ordered Ba<sub>0.5</sub>Sr<sub>0.5</sub>TiO<sub>3</sub> (space group Amm2) was studied in r2SCAN+rVV10, where its cell volume per atom equals 12.3 A^3/atom. Within r²SCAN, Au2Ga2Sb (space group I4/mmm) is found to have a cell volume per atom of 19.8 A^3/atom. Within r²SCAN, CdMg<sub>2</sub>Ca<sub>2</sub> (space group I4/mmm) is found to have a cell volume per atom of 28.1 A^3/atom. Ga<sub>3</sub>Pd<sub>4</sub>Si (space group R3) was studied in r2SCAN+rVV10, where its cell volume per atom equals 14.4 A^3/atom. PtTaTe5 (space group Cmcm) was studied in r2SCAN+rVV10, where its cell volume per atom equals 28.2 A^3/atom. Within r2SCAN+rVV10, CsAuBrCl2 (space group I4/mcm) is found to have a cell volume per atom of 30.4 A^3/atom. Within r²SCAN, Ba2PbSnO6 (space group Fm-3m) is found to have a cell volume per atom of 14.9 A^3/atom. SI<sub>2</sub> (space group P4<sub>2</sub>nm) was studied in r2SCANh, where its cell volume per atom equals 40.0 A^3/atom. BaLiCl<sub>3</sub> (space group Imma) was studied in PBE0, where its cell volume per atom equals 24.2 A^3/atom. SrSbSeIF (space group P4/nmm) was studied in r2SCAN+rVV10, where its cell volume per atom equals 28.5 A^3/atom. Within r²SCAN, InYO<sub>3</sub> (space group R-3) is found to have a cell volume per atom of 13.6 A^3/atom. Experiment gives InYO3 (P63cm) a volume of 13.86 Å³/atom (diffraction). Within HSE, hexagonal TiBaS<sub>3</sub> (space group P6<sub>3</sub>/mmc) is found to have a cell volume per atom of 23.2 A^3/atom. Measurements on it find a volume of 22.92 Å³/atom (diffraction). Zr2P3S (space group P4mm) was studied in r²SCAN, where its cell volume per atom equals 17.0 A^3/atom. NiP<sub>4</sub> (space group P2<sub>1</sub>) was studied in r²SCAN, where its cell volume per atom equals 16.4 A^3/atom. Within r²SCAN, Al<sub>2</sub>Sc<sub>3</sub>C<sub>2</sub>O<sub>2</sub>N (space group R-3m) is found to have a cell volume per atom of 11.6 A^3/atom. PdCu<sub>2</sub>Cs<sub>4</sub>S<sub>6</sub> (space group C2/m) was studied in r²SCAN, where its cell volume per atom equals 33.1 A^3/atom.